{"formula": "Mg7NiO8", "sg": "R-3m", "case": "temperature: 300", "xc": "Boltzmann equation in r2SCAN+U", "remark": "without scattering by spins", "average κ_lat (r2SCAN+U, 300 K) [W/(m K)]": 25.6, "lattice thermal conductivity along the least conductive direction at 300 K (BTE, r2SCAN+U) [W/(m K)]": 16.39, "ratio of κ_ph along the most conductive direction to that along the least conductive (300 K, Boltzmann equation, r²SCAN+U)": 1.84}
{"formula": "CsLa2ZnTe4I", "sg": "I4/mcm", "case": "temperature: 900, bands: hse06, doping: 19", "xc": "Boltzmann transport at a constant relaxation time (r2SCAN's bands fitted to HSE06's, with spin-orbit coupling)", "thermopower at 900 K for 10¹⁹ cm⁻³ hole doping within the constant scattering time approximation [uV/K]": 447, "m*_cond (10¹⁹ holes/cm³, 900 K) [mₑ]": 0.97, "p-type complexity factor N_v*K* at 900 K and p = 10¹⁹ cm⁻³": 1.2, "power factor S²σ at optimal hole doping at 900 K for a relaxation time of 10 fs [μW/(cm K²)]": 21.7, "(S²σ)_max for hole doping along the highest-PF axis (CRTA, τ = 10 fs, T = 900 K) [μW/(cm K²)]": 32.8, "peak σS² along the most favourable axis relative to σS² along the least favourable axis at equal p-type doping (900 K)": 2.0}
{"formula": "Ge4TeSe3", "sg": "R3m", "xc": "r2SCAN+rVV10", "cell volume per atom [Å3/atom]": 24.5}
{"formula": "PoTe", "sg": "P3221", "xc": "r2SCAN+rVV10", "volumetric mass density [g/cc]": 7.81, "energy above the convex hull of competing phases [meV atom⁻¹]": -13, "cohesive energy E_c [eV atom⁻¹]": 2.50}
{"formula": "Li6Pr3Bi3Te4O24", "sg": "I4132", "xc": "hybrid DFT (HSE06)", "remark": "4f levels left out", "computed VBM–CBM gap [eV]": 4.75}
{"formula": "HfGe", "sg": "Cmcm", "xc": "DFT (r2SCAN)", "ρ_ph(300 K) along the best-conducting direction (r2SCAN) [μΩ-cm]": 23.30, "ρ_max/ρ_min over crystal directions in r2SCAN": 1.38, "phonon contribution to the resistivity at 77 K (Ziman formula, r2SCAN meta-GGA) [μΩ-cm]": 4.60, "phonon-limited (1/ρ)(dρ/dT) at T = 300 K from r2SCAN [% per K]": 0.357, "electron transport lifetime τ_tr at 300 K (Drude model, r2SCAN) [fs]": 12.9, "Drude plasma frequency calculated with r2SCAN [eV]": 3.78}
{"formula": "HgCdBr4", "sg": "R-3m", "case": "wavelength: 355, thickness: 2000, diameter: 50, bias: 3, gap: HSE06, bands: semilocal", "xc": "a photodiode's simulation (drift-diffusion, with HSE06's gap and AMSET on r2SCAN's bands)", "photodiode f_3dB [GHz]": 1.23, "QE at 355 nm [%]": 97, "η × f_3dB [GHz]": 1.20, "saturation current density J_sat [A/cm²]": 144.0}
{"formula": "YOF", "sg": "C2/c", "case": "start: r²SCAN", "xc": "G₀W₀@r2SCAN", "G0W0-corrected r2SCAN minimum direct band gap [eV]": 7.60, "minimum direct gap minus fundamental gap from G0W0 on top of r2SCAN [eV]": 0.06, "expt.": "YOF (R-3m): band gap = 7.2 eV (powder)"}
{"formula": "NaY2Hf4C2N5", "sg": "R-3m", "case": "(0001) surface", "xc": "DFT (PBEsol)", "ionization potential [eV]": 1.23}
{"formula": "Ni3Pt7", "sg": "C2/m", "case": "(510) surface", "xc": "DFT (r2SCAN)", "γ_surf [J m⁻²]": 1.69}
{"formula": "SnGe2I6", "sg": "R-3", "xc": "r2SCAN+rVV10", "shear modulus μ [GPa]": 9, "tensile modulus [GPa]": 24}
{"formula": "SnGeTe2", "sg": "Cc", "xc": "DFT (r2SCAN)", "enthalpy of formation [eV atom⁻¹]": -0.13}
{"formula": "RuOs3Ge4", "sg": "R3", "xc": "hybrid DFT (HSE06)", "computed direct band gap [eV]": 0.88}
{"formula": "Hf3Ni3Sb4", "sg": "I-43d", "xc": "DFT (r2SCAN)", "volumetric mass density [g/cc]": 10.79, "energy above the convex hull of competing phases [meV atom⁻¹]": 52, "cohesive energy E_c [eV atom⁻¹]": 4.93}
{"formula": "Na3Li3Lu4O9", "sg": "P2/m", "case": "(001) surface", "xc": "DFT (r2SCAN)", "γ_surf [J m⁻²]": 0.59}
{"formula": "Tl2ZrSe3", "sg": "P21/m", "xc": "DFT (r2SCAN)", "bulk modulus B_0 [GPa]": 28}
{"formula": "W2CuGa4Al", "sg": "P-4m2", "case": "gap: HSE06, wavelength: 365, period: 100, width: 30, height: 150", "xc": "r2SCAN, with independent particles", "n_film(365 nm)": 4.05, "film extinction coefficient at 365 nm": 2.65}
{"formula": "CdSn2I6", "sg": "C2/m", "xc": "hybrid DFT (HSE06)", "computed VBM–CBM gap [eV]": 2.74}
{"formula": "ZrSn2Se4", "sg": "R-3m", "xc": "hybrid DFT (HSE06)", "computed VBM–CBM gap [eV]": 0.00}
{"formula": "NiZnAl4", "sg": "P4/mmm", "case": "(001) surface, no spin", "xc": "DFT (r2SCAN)", "γ_surf [J m⁻²]": 1.03}
{"formula": "LaMg2TaN4", "sg": "P3121", "xc": "DFT (PBEsol)", "volumetric mass density [g/cc]": 6.07, "energy above the convex hull of competing phases [meV atom⁻¹]": 76}
{"formula": "MnAlSi", "sg": "Fdd2", "xc": "HSE06 with spin-orbit coupling where it matters, averaged at 300 K, over all directions", "remark": "without spin-orbit coupling", "average hole effective mass (HSE06) [mₑ]": 0.45}
{"formula": "Tm3O4F", "sg": "C2/c", "case": "temperature: 300", "xc": "DFT (r2SCAN)", "lattice thermal conductivity along the most conductive direction at 300 K (BTE, r2SCAN) [W/(m K)]": 6.87, "direction-averaged phonon thermal conductivity of the isotopically pure crystal at 300 K from the Boltzmann transport equation with r2SCAN [W/(m K)]": 6.71, "r2SCAN BTE 4ph share of heat-carrying phonon scattering at T = 300 K [%]": 3.4, "phonon mean free path at 50% cumulative lattice thermal conductivity at 300 K (BTE, r2SCAN) [nm]": 103.4, "BTE-calculated LTC along the a axis at 300 K using r2SCAN [W/(m K)]": 6.80, "lattice contribution to the thermal conductivity along b at 300 K (Boltzmann transport, r2SCAN meta-GGA) [W/(m K)]": 6.69}
{"formula": "melilite-type Y2Be2SiO7", "case": "(111) surface", "xc": "DFT (r2SCAN)", "remark": "may be polar", "γ_surf [J m⁻²]": 1.64}